PET-MAD-S 1.6+D3(BJ) (machine-learned potential) run on C6H5ClN2 (space group P-1) finished: volume per atom = 11 Å^3/atom [experiment: volume 12.61 Å³/atom (123 K, diffraction)]
MS-PBEl run on trigonal Al7InAs8 (aluminum indium arsenide) (space group P-3m1) finished: volume per atom = 19 Å^3/atom
r2SCAN run on cubic ScPd2Cd intermetallic (space group Fm-3m) finished: volume per atom = 17 Å^3/atom
CHGNet 0.3.0 (machine-learned potential) run on tetragonal Ir5Ni3 intermetallic (space group I-4m2), -2.4% (001) biaxial strain finished: volume per atom = 13 Å^3/atom
PBEsol run on orthorhombic PtAu intermetallic (space group Cmmm) finished: volume per atom = 16 Å^3/atom
BEEF-vdW run on monoclinic TaRh intermetallic (space group P21/m) finished: volume per atom = 16 Å^3/atom
rMS-RPBEl run on cubic TaPtCoZn intermetallic (space group F-43m) (remark: not the ground state) finished: volume per atom = 14 Å^3/atom
AM05 run on Sn3SeTe2 (space group P-3m1), +0.5% uniaxial strain along [0001] finished: volume per atom = 30 Å^3/atom
MACE-MPA-0 (machine-learned potential) run on orthorhombic dilithium oxide (Li2O) (space group Pnma) finished: volume per atom = 8 Å^3/atom [experiment: Li2O (Fm-3m): volume 8.18 Å³/atom (diffraction)]
SevenNet-0 (machine-learned potential) run on La4SnPTe2 (space group P2/m) finished: volume per atom = 33 Å^3/atom
PET-OMat-S (machine-learned potential) run on orthorhombic TiMoGe (titanium molybdenum germanide) (space group Pnma), -1% uniaxial strain parallel to [010] finished: volume per atom = 16 Å^3/atom
PBEsol run on scheelite-type INaO4 finished: volume per atom = 14 Å^3/atom [experiment: volume 14.18 Å³/atom (diffraction)]
rVV10 run on monoclinic C4H6 (space group C2/m) finished: volume per atom = 9 Å^3/atom
r2SCAN run on SnSi8C (space group R3m) finished: volume per atom = 19 Å^3/atom
MACE-MPA-0 (machine-learned potential) run on orthorhombic Zn3MnO4 (zinc manganese oxide) (space group Pmmm) finished: volume per atom = 11 Å^3/atom
GFN1-xTB (tight binding) run on Si4GeSn3 (space group P3m1) finished: volume per atom = 26 Å^3/atom